CrV2I6 in C2/m was studied in r2SCAN+rVV10, where its formation energy from the elements equals -0.76 eV atom⁻¹.
In the lab, SrPbO3 (Pnma) shows a formation enthalpy of -949.4 kJ/mol (powder, 298.15 K, isoperibol solution calorimetry in 6M HCl). Within GGA-PBE, orthorhombic strontium plumbate in Pnma is found to have a formation energy from the elements of -1.71 eV atom⁻¹.
Within r²SCAN, tetragonal Ni$_4$TiZrSi$_4$ in P4/mmm is found to have a formation energy from the elements of -0.74 eV atom⁻¹.
In experiments on CdSiAs2 (I-42d), the formation enthalpy is -0.193 eV/atom. Within HSEsol, chalcopyrite CdSiAs2 in I-42d is found to have a formation energy from the elements of -0.19 eV atom⁻¹.
Within r²SCAN, ThUSb2S2 in P4/nmm is found to have a formation energy from the elements of -1.43 eV atom⁻¹.
rhombohedral Pt$_2$RbSe$_3$ in R$\bar{3}$m was studied in GGA-PBE, where its formation energy from the elements equals -0.66 eV atom⁻¹.
triclinic thionyl chloride in P$\bar{1}$ was studied in r2SCAN+rVV10, where its formation energy from the elements equals -0.70 eV atom⁻¹.
monoclinic NiFe$_3$P$_4$ in Pm was studied in r²SCAN, where its formation energy from the elements equals -0.43 eV atom⁻¹.
Within r²SCAN, tetragonal Al$_5$Mn$_3$ in I4/mmm is found to have a formation energy from the elements of -0.28 eV atom⁻¹.
triclinic ZrAg$_2$KF$_8$ in P$\bar{1}$ was studied in r²SCAN, where its formation energy from the elements equals -2.73 eV atom⁻¹.
trigonal Ni$_2$Y$_2$Li$_3$Sb$_3$ in P3m1 was studied in r²SCAN, where its formation energy from the elements equals -0.80 eV atom⁻¹.
Within HSEsol, monoclinic Au$_2$RbCsI$_6$ in Cm is found to have a formation energy from the elements of -0.76 eV atom⁻¹.
Within GGA-PBE, Heusler PbPd$_2$U is found to have a formation energy from the elements of -0.25 eV atom⁻¹.
Within r2SCAN+rVV10, monoclinic ZrSc$_2$As$_2$Se$_2$ in C2/m is found to have a formation energy from the elements of -1.52 eV atom⁻¹.
Within GGA-PBE, orthorhombic ordered Sr$_{0.5}$Ca$_{0.5}$Te in Pnma is found to have a formation energy from the elements of -1.67 eV atom⁻¹.
LiFe2F6 in P42/mnm was studied in r2SCAN+rVV10, where its formation energy from the elements equals -2.73 eV atom⁻¹.
Ba2AgFeS4 in P21/m was studied in r2SCAN+rVV10, where its formation energy from the elements equals -1.48 eV atom⁻¹.
tetragonal MgKRbF$_4$ in I4mm was studied in PBE0, where its formation energy from the elements equals -3.24 eV atom⁻¹.
Within r²SCAN, orthorhombic ScNaK$_2$P$_2$ in Ibam is found to have a formation energy from the elements of -0.90 eV atom⁻¹.
Measurements on TlI (Cmcm) find a formation enthalpy of -124.3 kJ/mol (298 K). cubic thallium iodide in Fm$\bar{3}$m was studied in r2SCAN+rVV10, where its formation energy from the elements equals -0.70 eV atom⁻¹.
CsBa2TaNb2O8S2 in P4/mmm was studied in GGA-PBE, where its formation energy from the elements equals -2.51 eV atom⁻¹.
Within GGA-PBE, Nb5MoRhGa in Pmm2 is found to have a formation energy from the elements of -0.22 eV atom⁻¹.
cubic YKRb$_2$F$_6$ was studied in r²SCAN, where its formation energy from the elements equals -3.55 eV atom⁻¹.
TiCCl4F4 in P-1 was studied in r2SCAN+rVV10, where its formation energy from the elements equals -1.94 eV atom⁻¹.
Within r²SCAN, rhombohedral NiMn$_3$Zr$_2$ in R$\bar{3}$m is found to have a formation energy from the elements of -0.25 eV atom⁻¹.
Within r2SCAN+rVV10, VS4 in C2/c is found to have a formation energy from the elements of -0.64 eV atom⁻¹.
Within GGA-PBEsol, orthorhombic NiCoMo in Pnma is found to have a formation energy from the elements of 0.01 eV atom⁻¹.
orthorhombic RbPdAuCl4 (rubidium palladium gold chloride) in Pnma, No. 62 was studied in r²SCAN, where its formation energy from the elements equals -1.02 eV atom⁻¹.
Within r²SCAN, ZrMnFePt5 in P4/mmm is found to have a formation energy from the elements of -0.82 eV atom⁻¹.
Ta3C2N in R3m was studied in r²SCAN, where its formation energy from the elements equals -0.81 eV atom⁻¹.
cubic VLiK$_2$F$_6$ in Fm$\bar{3}$m was studied in r2SCAN+U, where its formation energy from the elements equals -3.23 eV atom⁻¹.
Cr(IO3)3 in P63 was studied in r2SCAN+rVV10, where its formation energy from the elements equals -0.76 eV atom⁻¹.